Within DD-r²SCANH, Te at the Br position (Te_Br) (site 2 of 2) in FeZrBr6 (iron zirconium bromide) in C2/m (on 1 of 24 sublattice sites) is found to have a calculated widest gap near the Fermi level of 1.594 eV, a calculated gap between filled and empty levels of 1.594 eV and a net spin moment of the cell of 1 μB. In at the Sn position (In_Sn) in NiSnF6 (nickel tin fluoride) in R-3 (on 1 of 4 sublattice sites) was studied in PBEsol, where its calculated widest gap near the Fermi level equals 1.079 eV and its calculated gap between filled and empty levels equals 0.000 eV. Si substituting for P (next to 2 Al and 2 B) in GaAl3B2P6 in C2 (1 in 18) was studied in HSE06 (remark: doubtful), where its calculated widest gap near the Fermi level equals 0.454 eV. Within HISS, P substituting for C (next to 1 H) in ZnC4H2O4 in C2/c (4.17% P) (remark: doubtful) is found to have a calculated widest gap near the Fermi level of 2.978 eV. Au at the B position (Au_B) in low-pressure magnesium boron nitride (on 1 of 6 sublattice sites) was studied in r2SCAN, where its calculated widest gap near the Fermi level equals 1.512 eV and its calculated gap between filled and empty levels equals 0.310 eV. Within HISS, As at the Bi position (As_Bi) in YBiO3 (yttrium bismuth oxide) in C2/c (on 1 of 8 sublattice sites) is found to have a calculated widest gap near the Fermi level of 4.785 eV and a calculated gap between filled and empty levels of 4.785 eV. As measured, YBiO3 (defective fluorite-type cubic, Fm-3m) has a smallest direct gap of 3.6 eV (film, spectroscopic ellipsometry and optical transmission). Cl at the Se position (Cl_Se) in Cu3NbSeTe3 in R3m (on 1 of 4 sublattice sites) was studied in HSE06, where its calculated widest gap near the Fermi level equals 1.347 eV and its calculated gap between filled and empty levels equals 0.000 eV. Within HSE06, a neutral In vacancy (site 2 of 2) in CsRbIn2O2 in Cm (36-atom cell) is found to have a calculated widest gap near the Fermi level of 1.102 eV and a calculated gap between filled and empty levels of 0.000 eV.